With MACE-MPA-0 (machine-learned potential), we obtain for CuAu-type MnRh a ΔEf of -0.23 eV per atom.
With DFT (PBEsol), we obtain for AlGaTe₃ (space group Cc) (biaxially strained by +2% in the (100) plane, cell otherwise fixed) an energy relative to the unstrained structure of 4.670 meV per atom and a mean in-plane stress σ∥ (positive = tensile) of 1.106 GPa.
Calculations on Ga2AlBP4 (space group P3m1) with OFR2 yield a cell volume per atom of 18.1 Å^3/atom.
With BLYP, we obtain for CrMn₂Ga (space group Fm3̄m) ((001)-plane biaxial strain: +2.4%) a net spin moment of 0.94 Bohr magnetons per atom.
Calculations on Cs₂MgGeCl₆ (space group Fm3̄m) with DFT (r2SCAN) yield a cell volume per atom of 27.8 Å^3/atom.
Calculations on SrBi₂S₆ (space group P3̄1m) with DFT (PBEsol) (remark: without LO-TO splitting) yield a highest-frequency Γ mode without LO–TO splitting of 286 cm^-1.
With DFT (PBEsol), we obtain for WAlO₄ (space group C2/m) a cell volume per atom of 9.9 Å^3/atom. Experimentally, WAlO4 (C2/m) has a volume of 9.78 Å³/atom (diffraction).
With DFT (r2SCAN), we obtain for NbMo₂ (space group Cmme) an a-axis length of 3.188 angstrom, a lattice constant b of 4.541 angstrom, a unit cell dimension c of 13.56 angstrom, a mass per unit volume of 9.640 g/cm³ and an avg. NN distance rNN of 2.724 angstrom.
Calculations on hexagonal MoP (ε_[11̄00] = +2.4%, uniaxial) with DFT (PBEsol) yield a min. optical phonon freq. at Γ (imag. as negative) of 401.0 cm^-1.
With vdW-DF2, we obtain for WOI₄ (space group I4/m) a ΔEf of -0.98 eV per atom.
Calculations on Ba₂SrSb₂AsP₃ (space group Cm) with DFT (r2SCAN) yield a cell volume per atom of 29.4 Å^3/atom.
Calculations on GaAl₂N₂Sb (space group P2₁) with DFT (LDA) yield a direction-averaged hole mass mh (harmonic mean) of 0.417 m_0.
With hybrid DFT (HSE06), we obtain for Sr₂H₃Br (space group P3̄m1) a min. optical phonon freq. at Γ (imag. as negative) of 81.86 cm^-1.
Calculations on SnSi3 (space group R-3m) (+3% biaxial strain in the (0001) plane) with CHGNet 0.3.0 (machine-learned potential) (remark: without LO-TO splitting) yield a highest-frequency Γ mode without LO–TO splitting of 403 cm^-1.
Calculations on NbAu₂ (space group I4/mmm) with r2SCAN+rVV10 yield an electronic DOS in a window of about ±0.2 eV centered on the Fermi energy of 0.632 states/eV per atom and a mean Fermi speed of 3.907 10⁵ m/s.
Calculations on Mo₂AlRh (space group I4/mmm) with LDA (VWN) yield an electronic DOS in a window of about ±0.2 eV centered on the Fermi energy of 0.613 states/eV per atom and a mean Fermi speed of 5.336 10⁵ m/s.
With HSEsol+SOC, we obtain for La₆As₃PSe₂ (space group C2) an electronic DOS in a window of about ±0.4 eV centered on the Fermi energy of 0.271 states/eV per atom and an alloy formation enthalpy from the Immm parent compounds La₃As₂Se and La₃P₂Se of 1.007 meV per atom.
Calculations on SnIn (space group C2/m) (on the lattice of AgIn) with DFT (r2SCAN) yield a computed band gap of 0.00 eV. In the lab, unstrained SnIn (phase not stated) shows a band gap of 0 eV (a metal, no gap).
With DFT (r2SCAN), we obtain for Ca2GaSn (space group P4/mmm) a cell volume per atom of 26.6 Å^3/atom.
With HSE06+D3(BJ), we obtain for PtTiNb₂S₈ (space group P3m1) ((0001)-plane biaxial strain: +2.4%) an electronic DOS in a window of about ±0.4 eV centered on the Fermi energy of 0.319 states/eV per atom, an energy relative to the unstrained structure of 13.51 meV per atom and a mean in-plane stress σ∥ (positive = tensile) of 4.799 GPa.
With DFT (PBEsol), we obtain for LaCu₃ (space group R3̄m) (constrained to the SrCu₃ lattice) an intrinsic resistivity at 300 K of 38.2 μΩ-cm.
With hybrid DFT (HSE06), we obtain for ScInAl₂O₆ (space group P3̄m1) (pressure: 4 GPa) a cell volume per atom of 10.4 Å^3/atom.
With HISS+SOC, we obtain for HfNiCuIn (space group F4̄3m) ((001)-plane biaxial strain: -3%) a cell volume per atom of 15.2 Å^3/atom.
Calculations on La₂Y₂O₄TeSe (space group Amm2) ((001)-plane biaxial strain: -1%) with GAM yield a computed band gap of 1.72 eV.
Calculations on MgMnCo2 (space group P4/mmm) (-0.75% biaxial strain in the (001) plane) with PET-OMat-S (machine-learned potential) yield a min. optical phonon freq. at Γ (imag. as negative) of 193.0 cm^-1.
Calculations on SnPb₃ (space group Pm3̄m) with LAK yield an electronic DOS in a window of about ±0.4 eV centered on the Fermi energy of 0.509 states/eV per atom, a polycrystalline shear modulus in the Voigt-Reuss-Hill approximation of 8.77 GPa, a modulus of elasticity (Hill average) of 24.17 GPa, a Voigt-Reuss-Hill Poisson ratio ν_VRH of 0.378 and a polycrystalline longitudinal elastic wave velocity vl of 2.219 km/s.
With PET-OMAD-S (machine-learned potential), we obtain for Ga2B2NAs3 (space group Cm) (remark: without LO-TO splitting) a highest-frequency Γ mode without LO–TO splitting of 710 cm^-1.
With DFT (r2SCAN), we obtain for MgTi₂O₄ (space group Fd3̄m) ((110)-plane biaxial strain: +3%) a mass per unit volume of 3.932 g/cm³, an avg. NN distance rNN of 2.003 angstrom, a shortest O–neighbor distance in the first coordination shell of 1.976 angstrom, a longest O bond length in the first coordination shell of 2.077 angstrom and a lattice strain Δd/d0 of the (110) planes of -3.017 %. Measurements on unstrained MgTi2O4 (spinel, Fd-3m) find a density of 4.05 g/cm³ (pycnometry).
With DFT (r2SCAN), we obtain for Ga₇NSb₆ (space group R3m) a ΔEf of -0.05 eV per atom.
Calculations on SrO2 (space group Immm) (-1% uniaxial strain along [100]) with DFT (r2SCAN) yield an energy relative to the unstrained structure of 0.411 meV per atom and a uniaxial stress σ (positive in tension) of -0.833 GPa.
With AM05, we obtain for PtPdCu6 (space group P4/mmm) (on the lattice of PtNiCu6) an electronic DOS in a window of about ±0.2 eV centered on the Fermi energy of 0.408 states/eV per atom.
Calculations on CdHg₄Se₃Te₂ (space group Imm2) ((001)-plane biaxial strain: -0.8%) with PET-OMat-S (machine-learned potential) yield an energy relative to the unstrained structure of 0.507 meV per atom and a mean in-plane stress σ∥ (positive = tensile) of -0.310 GPa.